{"formula": "Lu2GaAlO6", "sg": "R3", "xc": "HSEsol", "theoretical band gap Eg [eV]": 5.7}
{"formula": "HfTi3O8", "sg": "Immm", "case": "+2.25% biaxial strain in the (001) plane", "xc": "PET-OMat-S (machine-learned potential)", "strain energy [meV atom⁻¹]": 19.20, "half-trace of the in-plane stress tensor (compression negative) [GPa]": 11.65}
{"formula": "A15 triniobium germanide", "xc": "r2SCAN", "formation energy per atom [eV/atom]": -0.3}
{"formula": "ZrTiO4", "sg": "Cmmm", "case": "+2% biaxial strain in the (001) plane, other dimensions held", "xc": "PBEsol", "remark": "doubtful", "CBM effective mass [m0]": 0.92}
{"formula": "Pt2NiCu3", "sg": "Cm", "case": "-1% biaxial strain in the (001) plane", "xc": "PBEsol", "d_max from Ni to its first coordination shell [angstrom]": 2.817, "strain along the (001) plane normal [%]": 0.792}
{"formula": "GeSi4C5", "sg": "I-4", "case": "-1% uniaxial strain along [110]", "xc": "GFN1-xTB (tight binding)", "cell volume per atom [Å³ per atom]": 11}
{"formula": "InGaAl2N4", "sg": "P-42m", "xc": "PBE", "cell volume per atom [Å³ per atom]": 12}
{"formula": "In2GaAl2P5", "sg": "Cm", "case": "-3% biaxial strain in the (010) plane", "xc": "PBE", "cell volume per atom [Å³ per atom]": 22}
{"formula": "tungsten triselenide", "sg": "Pm-3m", "xc": "r2SCAN", "cell volume per atom [Å³ per atom]": 30}
{"formula": "In5AlPSb5", "sg": "Cm", "xc": "MACE-MPA-0 (machine-learned potential)", "GH [GPa]": 18.64, "aggregate Young's modulus Y (VRH) [GPa]": 49.07, "Poisson's ratio from the Hill-averaged bulk and shear moduli": 0.316, "Vickers hardness HV from an empirical formula [GPa]": 2.815, "longitudinal wave velocity of the polycrystalline aggregate [km s⁻¹]": 3.662, "speed of sound (shear waves, polycrystal) [km s⁻¹]": 1.900}
{"formula": "Zn4TeSSe2", "sg": "P3m1", "case": "+2% biaxial strain in the (0001) plane, other dimensions held", "xc": "r2SCAN", "theoretical smallest direct gap [eV]": 0.875}
{"formula": "Pb6S5Se", "sg": "C2/m", "case": "at 2 GPa", "xc": "TPSS", "theoretical band gap Eg [eV]": 0.3}
{"formula": "B2NP", "sg": "R3m", "xc": "PET-MAD-S 1.6 (machine-learned potential)", "cell volume per atom [Å³ per atom]": 9}
{"formula": "Ta2O5", "sg": "Pmmn", "case": "+1.5% biaxial strain in the (100) plane", "xc": "PW91", "remark": "doubtful", "CBM effective mass [m0]": 0.47}
{"formula": "Sc2AlBN4", "sg": "Pm", "case": "on the lattice of Ga2AlBN4", "xc": "PBEsol", "CBM effective mass [m0]": 1.03}
{"formula": "stannic sulfide", "case": "2D sheet", "xc": "HSEsol", "theoretical band gap Eg [eV]": 2.4}
{"formula": "Pt2SnSi", "sg": "Pmn2_1", "xc": "r2SCAN", "cell volume per atom [Å³ per atom]": 17}
{"formula": "GeSiN2O", "sg": "P2_1", "case": "+1.5% biaxial strain in the (100) plane", "xc": "PET-OMat-S (machine-learned potential)", "strain energy [meV atom⁻¹]": 4.191, "half-trace of the in-plane stress tensor (compression negative) [GPa]": 3.359}
{"formula": "face-centered cubic platinum", "measured": "C11 = 346.7 GPa (cubic, single crystal), C12 = 245.8 GPa (single crystal, 300 K, inelastic X-ray scattering), C44 = 76.5 GPa (single crystal, 300 K)", "xc": "GFN1-xTB (tight binding)", "elastic stiffness constant C11 [GPa]": 198.4, "elastic stiffness constant C12 [GPa]": 191.2, "elastic stiffness constant C44 [GPa]": -24.16}
{"formula": "NaAgCuF4", "sg": "Pc", "xc": "LDA", "maximum local spin moment [μB]": 0.654}
{"formula": "Zr4Al3C6", "sg": "P6_3/mmc", "case": "at 5 GPa", "xc": "r2SCAN", "mean density of states in a window of roughly ±0.4 eV centred on EF [states/eV per atom]": 0.085}
{"formula": "HfZr3O8", "sg": "C2/c", "xc": "SevenNet-0+D3(BJ) (machine-learned potential)", "speed of sound (shear waves, polycrystal) [km s⁻¹]": 2.795, "Debye temperature derived from elastic moduli [K]": 416.1}
{"formula": "Pd2CuAl", "sg": "P-6m2", "case": "at 4 GPa", "xc": "PBE", "cell volume per atom [Å³ per atom]": 14}
{"formula": "Lu2GaScS6", "sg": "P-6m2", "xc": "LDA", "CBM effective mass [m0]": 0.33}
{"formula": "titanium orthosilicate", "sg": "P-6m2", "case": "+3% uniaxial strain along [1-100], other dimensions held", "xc": "LDA", "lowest optical phonon frequency at Γ (imaginary shown as negative) [cm^-1]": 46.76}
{"formula": "HfMo2N3", "sg": "P-3m1", "xc": "PBE", "cell volume per atom [Å³ per atom]": 11}
{"formula": "InGaAlSb3", "sg": "P3m1", "xc": "PET-MAD-S 1.6 (machine-learned potential)", "formation energy per atom [eV/atom]": -0.2}
{"formula": "elemental selenium", "sg": "P3_121", "measured": "highest zone-centre phonon = 237 cm⁻¹ (trigonal, A1 Raman)", "xc": "r²SCAN+D3(BJ)", "remark": "doubtful: it relaxed to a cell whose proportions differ from the given one's by over 8%; without LO-TO splitting", "highest Γ-point phonon frequency [cm^-1]": 234}
{"formula": "CSn2N4", "sg": "Pm", "xc": "PBE", "cell volume per atom [Å³ per atom]": 13}
{"formula": "YHfC4", "sg": "Pmmm", "xc": "PBE", "mean density of states in a window of roughly ±0.2 eV centred on EF [states/eV per atom]": 0.207}
{"formula": "BaSrHfNbO6", "sg": "P4_2/mmc", "xc": "PBE", "ρ [g/cm³]": 6.996, "mean nearest-neighbor separation [angstrom]": 2.218, "cell parameter a [angstrom]": 5.837, "unit-cell edge length c [angstrom]": 8.254}
{"formula": "AgIn", "sg": "R-3m", "case": "+3% biaxial strain in the (0001) plane", "xc": "PBEsol", "remark": "doubtful", "average Fermi velocity [10⁵ m/s]": 11.36, "strain energy [meV atom⁻¹]": 10.53}